* Fe2Zn2Ge (P-3m1, trigonal): DFT (PBEsol) (remark: without LO-TO splitting) ω_max(Γ) 308 cm^-1
* Ta4WRu3 (P4/mmm, tetragonal): DFT (PBEsol) (remark: without LO-TO splitting) ω_max(Γ) 203 cm^-1
* Co2Ni3Ag (P4/mmm, tetragonal), (001) plane strained biaxially by -1.5%: DFT (r2SCAN) (remark: without LO-TO splitting) ω_max(Γ) 274 cm^-1
* LiBiF6 (P312, trigonal): DFT (LDA) (remark: without LO-TO splitting) ω_max(Γ) 528 cm^-1
* B5N4As (I-4, tetragonal): DFT (PBEsol) (remark: without LO-TO splitting) ω_max(Γ) 1010 cm^-1
* In6N2P3As (P3m1, trigonal): PET-MAD-S 1.6 (machine-learned potential) (remark: without LO-TO splitting) ω_max(Γ) 537 cm^-1
* Hf2SiN (P63/mmc): DFT (PBEsol) (remark: without LO-TO splitting) ω_max(Γ) 541 cm^-1
* In5Ga2P5As2 (R3m, rhombohedral), under an applied pressure of 3 GPa: DFT (r2SCAN) (remark: without LO-TO splitting) ω_max(Γ) 383 cm^-1
* SrMg2Bi2 (I4/mmm, tetragonal), (001) plane strained biaxially by +2%: optB88-vdW (remark: without LO-TO splitting) ω_max(Γ) 234 cm^-1
* AgCuSb (F-43m): PET-OMAD-S (machine-learned potential) (remark: without LO-TO splitting) ω_max(Γ) 173 cm^-1
* Mg2Zn3S3Te2 (R3m), -1% uniaxial strain along [1-100]: PET-OMat-S (machine-learned potential) (remark: without LO-TO splitting) ω_max(Γ) 349 cm^-1
* AgTlTe (Cmcm, orthorhombic): DFT (PBEsol) (remark: without LO-TO splitting) ω_max(Γ) 114 cm^-1
* Co4NiPtGa6 (I4/mmm, tetragonal), under an applied pressure of 10 GPa: PET-OMat-S (machine-learned potential) (remark: without LO-TO splitting) ω_max(Γ) 301 cm^-1
* InGa4N2As3 (R3m, rhombohedral): PET-OMAD-S (machine-learned potential) (remark: without LO-TO splitting) ω_max(Γ) 594 cm^-1
* RbLi2BiBr3Cl3 (P1, triclinic), (100) plane strained biaxially by -1%: DFT (r2SCAN) (remark: without LO-TO splitting) ω_max(Γ) 283 cm^-1
* BiNbO4 (P2/c, monoclinic), using the InNbO4 cell parameters: hybrid DFT (HSE06) (remark: without LO-TO splitting) ω_max(Γ) 829 cm^-1; vs measured: unstrained BiNbO4 (Pnna): highest zone-centre phonon = 894 cm⁻¹ (powder, Raman scattering at room temperature)
* HfZrLi2 (P4mm, tetragonal), using the HfZrAg2 cell parameters: DFT (PBEsol) (remark: without LO-TO splitting) ω_max(Γ) 410 cm^-1
* AlGaSe5 (I-4, tetragonal): PBEsol+D3(BJ) (remark: without LO-TO splitting) ω_max(Γ) 377 cm^-1
* MnNiPdSe6 (P312): rVV10 (remark: not the ground state; without LO-TO splitting) ω_max(Γ) 246 cm^-1
* Pd2P (Fm-3m, cubic), using the Cu2P cell parameters: DFT (r2SCAN) (remark: without LO-TO splitting) ω_max(Γ) 360 cm^-1
* CsRbK2Br4 (P2/m, monoclinic), using the CsRbK2Cl4 cell parameters: hybrid DFT (HSE06) (remark: without LO-TO splitting) ω_max(Γ) 152 cm^-1
* AgNCO (P2_1/m, monoclinic), (001) plane strained biaxially by +1%: HSE06+D3 (remark: without LO-TO splitting) ω_max(Γ) 2300 cm^-1; vs measured: unstrained AgNCO (P21/m): highest zone-centre phonon = 2152 cm⁻¹ (powder, FT-IR absorption)
* PdAu4Sn (C2/m, monoclinic), (010) plane strained biaxially by +2.25%: hybrid DFT (HSE06) (remark: without LO-TO splitting) ω_max(Γ) 135 cm^-1
* chalcostibite CuSbS2, uniaxial strain ∥ [100]: +3%: DFT (r2SCAN) (remark: without LO-TO splitting) ω_max(Γ) 335 cm^-1; vs measured: CuSbS2 (orthorhombic chalcostibite, Pnma): highest zone-centre phonon = 332 cm⁻¹ (film, Raman spectroscopy)